DFT results

We ran revPBE on rock-salt GeSe and found that its volume is 23.1 Å³ per atom. Experiment gives GeSe (Pnma) a volume of 22.91 Å³/atom (diffraction).
When C15 NbCo2 in Fd-3m (-0.75% biaxial strain in the (110) plane) is calculated with PET-MAD-S 1.6 (machine-learned potential), the volume is 12.2 Å³ per atom. Measurements on unstrained NbCo2 (Fd-3m) find a volume of 12.95 Å³/atom (diffraction).